Computed values

Ti10CoAs5 (space group I422)
functional: r²SCAN+DMFT at 600 K with a fixed double counting
magnetic-ion contribution to the states at the poorer edge of the DMFT gap (0 if there is no gap or a wide band sets it): 0.00 %

SrO (space group Pm-3m)
functional: diffusion Monte Carlo on cohesion (with LDA's fixed nodes)
DMC cohesive energy: 4.79 eV per atom
measured: SrO (Fm-3m): cohesive energy = 240.9 kcal/mol (experimental atomization energy per formula unit)

OSr2Te (space group P4/nmm)
functional: r2SCAN
V/N: 27.2 Å³/atom

CrP2O7 (space group P21)
functional: HSE06
computed direct gap E_g^dir: 2.15 eV
ρ_calc: 3.03 g/cc
energy above the convex hull of competing phases: 68 meV atom⁻¹

Zr-Ti-Ga compound ZrTi2Ga4 (space group I4/mmm)
functional: PBEsol+DMFT at 600 K with a fixed double counting
magnetic-ion contribution to the states at the poorer edge of the DMFT gap (0 if there is no gap or a wide band sets it): 0.00 %

TiVTc2 (space group Fm-3m)
functional: r2SCAN
compression modulus: 243 GPa

RuGe2 (space group C2/m), (20-1) surface
functional: r2SCAN
γ_surf: 1.10 J/m²

lithium magnesium nitride LiMgN (space group F-43m)
functional: r2SCAN
computed band gap: 3.03 eV
measured: LiMgN (alloy, Fm-3m): band gap = 3.2 eV (photoacoustic spectroscopy)

Hf15O32Si (space group P1)
functional: r²SCAN+rVV10
formation enthalpy: -3.77 eV per atom

Ag2S3 (space group C2/c)
functional: HSE06
V/N: 26.1 Å³/atom

Ta-Co-Al compound TaCo4Al3 (space group I4/mmm)
functional: r2SCAN
largest atom-resolved magnetic moment: 0.77 μB
magnetisation μ_0M: 0.27 T
absolute spin polarisation at the Fermi level: 45 %
energy gain of the FM state over the most stable alternative spin configuration: 19 meV per magnetic atom

Sb2Se2S (space group R-3m)
functional: r²SCAN+rVV10
ρ_calc: 5.50 g/cc
energy above the convex hull of competing phases: 24 meV atom⁻¹
crystal binding energy relative to isolated atoms: 3.09 eV per atom